First-principles data

- Al3NiCoIrZr3 in No. 174: LAK density of states within about 0.2 eV of the Fermi level 0.473 states/eV per atom
- lithium iron(III) oxide in No. 141, magnetic configuration: parallel: MS0 (remark: doubtful) net magnetic moment 0.78 μB/atom
- Ni2AgCu2Al5 in C2/m, +1.2% biaxial strain in the (010) plane: PBEsol theoretical band gap 0.00 eV
- Cu3Hg4Pt in No. 47: PBEsol volume 16.2 Å³/atom
- V2Er in No. 191: HSE06 net magnetic moment 0.99 μB/atom
- PtVTi2N in No. 123, (110)-plane biaxial strain: -0.5%: r2SCAN density of states within about 0.2 eV of the Fermi level 0.564 states/eV per atom, energy relative to the unstrained cell 0.967 meV/atom, mean in-plane stress, positive in tension -2.313 GPa
- Co7Ti in No. 187: vdW-DF2 (remark: doubtful) net magnetic moment 1.06 μB/atom
- Hg2MgS3 in No. 9: HSE06 theoretical smallest direct gap 1.624 eV, median energy of the optical transitions 5.950 eV
- copper zinc tin sulfide in No. 82, -2.4% [110] uniaxial strain: vdW-DF2 volume 22.7 Å³/atom; vs experiment: unstrained Cu2ZnSnS4 (I-4): volume = 20.02 Å³/atom (293 K, diffraction)
- Rb2LaLuTe4 in P2/m: SevenNet-0 (machine-learned potential) volume 39.4 Å³/atom
- CoCa3C4 in No. 12: PBEsol+DMFT theoretical band gap 0.00 eV
- Zn4Pt5Co in No. 123, (001)-plane biaxial strain: +1%: SevenNet-0 (machine-learned potential) energy relative to the unstrained cell 1.189 meV/atom, mean in-plane stress, positive in tension 1.236 GPa
- Ti2Pt3Rh3 in R-3m: PET-OMat-S (machine-learned potential) bulk modulus 236 GPa
- UPtIn in P-62m: LDA volume 20.4 Å³/atom
- CuRuTi in No. 107: PBEsol formation energy -0.24 eV/atom
- Zr2S in No. 194, under 10 GPa pressure: HSE12s density of states within about 0.2 eV of the Fermi level 0.310 states/eV per atom
- Hf2ReS3Se3 in Cm: HISS density of states within about 0.2 eV of the Fermi level 0.100 states/eV per atom
- EuPt5 in P6/mmm: PET-OMat-S (machine-learned potential) formation energy -0.62 eV/atom
- PdRb2H6 in No. 225, +1% (001) biaxial strain, out-of-plane dimension fixed: LDA+SOC energy relative to the unstrained cell 0.396 meV/atom, mean in-plane stress, positive in tension 0.395 GPa
- NbCaBa2S6 in No. 12: PBEsol formation energy -1.54 eV/atom
- NiPd2 in No. 164: WC density of states within about 0.2 eV of the Fermi level 1.576 states/eV per atom, mean Fermi velocity 2.793 10⁵ m/s, spin polarisation near the Fermi level -73.68 %, largest spin moment on one atom 0.945 μB
- RbAuF4 in P4/mmm, at 5 GPa: LDA volume 17.2 Å³/atom; vs experiment: RbAuF4 (I4/mcm) at ambient pressure: volume = 18.86 Å³/atom (diffraction)
- ZrPtS4 in C2/m: rVV10 hole mass (harmonic mean over directions) 0.824 m_e, energy relative to the P2/m order -18.02 meV/atom
- NbLu2LiO6 in No. 14, (010)-plane biaxial strain: +0.8%: r²SCAN+SOC mean electron effective mass 1.40 m_e